Ba2Sr2MoRuO8 (#38) by DFT-r2SCAN → mean atomic volume 14.6 Å³ per atom
B11 ZrAg, (1 1 0) surface, 9.7 Å thin film by DFT-r2SCAN → mean density of states in a window of roughly ±0.2 eV centred on EF 0.713 states/eV per atom
ordered In0.5GaAl0.5O3 (#146), neutral In-on-Ga antisite (site 2 of 2), 40-atom cell, chemical potentials of the pure elements by SevenNet-0 (machine-learned potential) → energy of formation 1.22 eV
PbBi (#11), (0 1 0) surface, 4.5 Å thin film by DFT-PBEsol → vacuum work function 3.85 eV
wurtzite boron phosphide by MACE-MPA-0 (machine-learned potential) → largest normal-mode wavenumber at the simulation cell's Brillouin-zone center 509.4 1/cm
wurtzite gallium nitride (#186) by PBE0@PBE → theoretical direct band gap 3.871 eV; vs measured: band gap = 3.34 eV
W2CrMoO12 (Amm2) by DFT-PBEsol → average distance d_avg from Cr to the 5 nearest atoms 1.773 Å
Zn3S2Se (#4) by PBE+D3(BJ) → theoretical largest spacing between adjacent energy levels near the Fermi level 1.976 eV, theoretical electronic gap between occupied and empty levels 1.976 eV
NiAs-type ZrTe (P63/mmc), (11-20) surface, 7.5 Å film by DFT-PBE → specific surface energy 0.80 J m⁻²
WMoSi4 (Cmmm), (010) surface, 15.6 Å film by DFT-PBE → mean density of states in a window of roughly ±0.2 eV centred on EF 0.303 states/eV per atom
LaAuSb2 (#129), (1 0 0) surface, 8.8 Å thin film by DFT-PBEsol (remark: doubtful: it includes the strain energy of another functional's geometry) → specific surface energy 0.99 J m⁻²
GaS (R-3m), sheet, 3 layers by r2SCAN+D3(BJ) → E_vac − E_VBM 5.97 eV; vs measured: GaS (P63/mmc): ionisation energy = 6.5 eV (ultraviolet photoemission in ultrahigh vacuum)